Calculations on cubic SrGeO₃ with DFT-HSE06 yield a calculated energy band gap of 2.1 eV. In experiments on SrGeO3 (Pm-3m), the band gap is 2.7 eV (cubic perovskite).
Calculations on barium beryllium oxide (BaBeO₂) (space group Cmce) with DFT-r2SCAN yield a calculated energy band gap of 4.6 eV.
With r²SCAN+rVV10, we obtain for indium vanadium oxide (InVO₄) (space group Pnma) a calculated energy band gap of 3.6 eV.
With DFT-HSE06, we obtain for Ba₇Sr₆Hg(O₂)₁₄ (space group P-1) a calculated energy band gap of 3.1 eV.
With DFT-HSE06, we obtain for NaSr4SiS4 (space group P-42m) a calculated energy band gap of 0.7 eV.
With HSE06 with spin-orbit coupling, we obtain for ordered In₀.₃Al₀.₇Sb (space group Cm) a calculated energy band gap of 1.1 eV.
With DFT-HSE06, we obtain for KV2Mo2O8(AsO4) (space group P212121) a calculated energy band gap of 2.6 eV.
Calculations on Rb₁₁Hg(COS)(OCN)₁₁ (space group P1) with r²SCANh yield a calculated energy band gap of 3.8 eV.
With DFT-HSE06, we obtain for RbCa₃FeTa₃O₁₃ (space group P2₁) a calculated energy band gap of 1.8 eV.
Calculations on LiNbO3-type ZnSnO3 (space group R3c) with r²SCANh yield a calculated energy band gap of 3.0 eV. Experiment gives ZnSnO3 (R3c) a band gap of 3.4 eV.
Calculations on Zr2TiO6 (space group P321) with DFT-r2SCAN yield a calculated energy band gap of 3.7 eV.
With DFT-r2SCAN, we obtain for Cu27Pb2Sn24Sb4 (space group C2/m) a calculated energy band gap of 0.0 eV.
Calculations on the Ru-Os-Pd-Pt compound Ru₅Os₃PdPt (space group R-3m) with HSE06+D3 yield a calculated energy band gap of 0.0 eV.
Calculations on lithium tantalum oxide (LiTaO₂) (space group R-3m) with DFT-HSE06 yield a calculated energy band gap of 2.7 eV.
Calculations on inverse spinel NiGa₂O₄ (space group Imma) with DFT-HSE06 yield a calculated energy band gap of 3.1 eV. When NiGa2O4 (alloy, Fd-3m) is measured, the band gap is 3.8 eV (film, spectroscopic ellipsometry).
With r²SCAN+rVV10, we obtain for cesium copper hafnium selenide (CsCuHfSe₃) (space group Cmcm) a calculated energy band gap of 0.6 eV. Measurements on CsCuHfSe3 (Cmcm) find a band gap of 1.2 eV (powder, diffuse reflectance).